DFT results

We ran HSE06+D3(BJ) on Sn3SSe5 in R3 (+3.6% shear strain between [1-100] and [11-20]) and found that its computed smallest direct gap is 1.461 eV. In the lab, unstrained Sn3SSe5 (alloy, P-3m1) shows an optical gap of 1.41 eV (300 K, piezoreflectance).
We ran HSE06+D3 on Ga1 In1 Se1 Te1 in P3m1 ((0001) plane strained biaxially by -1%) and found that its computed smallest direct gap is 1.057 eV, its energy relative to the unstrained cell is 1.749 meV/atom and its mean in-plane stress, positive in tension is -0.890 GPa.
When C40 CrSi2 ((0001) plane strained biaxially by -2%) is calculated with HSE06, the computed smallest direct gap is 1.716 eV, the energy relative to the unstrained cell is 14.81 meV/atom and the mean in-plane stress, positive in tension is -10.76 GPa. In experiments on unstrained CrSi2 (P6222), the smallest direct gap is 0.67 eV (optical absorption).
We ran GW (G₀W₀@PBEsol) on wurtzite BN and found that its computed smallest direct gap is 10.26 eV. Experimentally, BN (hexagonal (layered), P63/mmc) has a smallest direct gap of 6.42 eV (film, 300 K, photocurrent excitation spectroscopy).
When Al1 B3 Ga3 N7 in R3m is calculated with DD-RSH-CAM (remark: doubtful: the k-mesh, or the interpolation on it, may be too coarse), the computed smallest direct gap is 6.048 eV.
We ran r2SCAN on rutile (TiO2) (shear strain of +3.6% between the [110] and [001] directions) and found that its computed smallest direct gap is 2.205 eV. Measurements on unstrained TiO2 (rutile, P42/mnm) find a smallest direct gap of 3.2 eV.
When Cd1 O16 W4 Zn3 in P2 is calculated with PBEsol, the computed smallest direct gap is 2.946 eV.
We ran r2SCAN on Na2 Pt1 Se2 in Cmc2_1 and found that its computed smallest direct gap is 1.657 eV.
When As1 N3 Nb2 Ta2 in Pmm2 ((001) plane strained biaxially by +1.6%) is calculated with HSE06, the computed smallest direct gap is 0.617 eV, the energy relative to the unstrained cell is 11.91 meV/atom and the mean in-plane stress, positive in tension is 9.504 GPa.
We ran HSE06 on InGa2AlAs4 in Amm2 and found that its computed smallest direct gap is 1.144 eV.
When S2 Se1 Te2 Zn5 in Cm ((001) plane strained biaxially by +1%) is calculated with DD-r2SCANH+SOC, the computed smallest direct gap is 2.226 eV.
When Br5 Ca1 Cl1 Pb2 in Cm is calculated with PBEsol, the computed smallest direct gap is 3.351 eV.
When As1 Ga1 In1 P1 in R3m ((0001) plane strained biaxially by -1.5%) is calculated with r2SCAN, the computed smallest direct gap is 0.477 eV.
We ran DSH on NaH2SI in Pmma and found that its computed smallest direct gap is 6.450 eV.
When As1 B1 Ga1 Sb1 in P3m1 is calculated with HSE06 (remark: doubtful), the computed smallest direct gap is 0.457 eV.
We ran HSE06 on K1 La1 S2 in R-3m (+3% uniaxial deformation along [1-100]) and found that its computed smallest direct gap is 3.818 eV, its energy relative to the unstrained cell is 5.835 meV/atom and its uniaxial stress, positive in tension is 2.145 GPa.
We ran HSE06 on Fe1 Ga1 Rh1 Zr1 in F-43m ((001) plane strained biaxially by +0.75%) (remark: doubtful) and found that its computed smallest direct gap is 0.789 eV.
When palmierite-type Sr3V2O8 is calculated with HSE06, the computed smallest direct gap is 5.464 eV. Experiment gives it an optical gap of 3.75 eV (powder, diffuse reflectance edge).
When Al1 B4 N5 in I-4m2 is calculated with GFN1-xTB (tight binding), the computed smallest direct gap is 2.217 eV.
We ran r2SCAN50 on Cs1 La1 S2 in R-3m (using the CsErS2 cell parameters) and found that its computed smallest direct gap is 5.542 eV.
We ran PBEsol on InB3N4 in P-43m (-1% biaxial strain in the (111) plane) and found that its computed smallest direct gap is 3.327 eV.
We ran r2SCAN on Cd3HgS2Te2 in P3m1 (at 6 GPa) and found that its computed smallest direct gap is 0.188 eV.
We ran r2SCAN0 on Ag1 Cl3 Mg1 in R-3 (+4.5% (0001) biaxial strain, out-of-plane dimension fixed) and found that its computed smallest direct gap is 5.728 eV.
We ran HSE06 on chalcopyrite AgInSe2 in I-42d (-3% uniaxial deformation along [110]) and found that its computed smallest direct gap is 0.983 eV, its energy relative to the unstrained cell is 3.502 meV/atom and its uniaxial stress, positive in tension is -1.308 GPa. Experimentally, unstrained AgInSe2 (chalcopyrite, I-42d) has a band gap of 1.24 eV (300 K).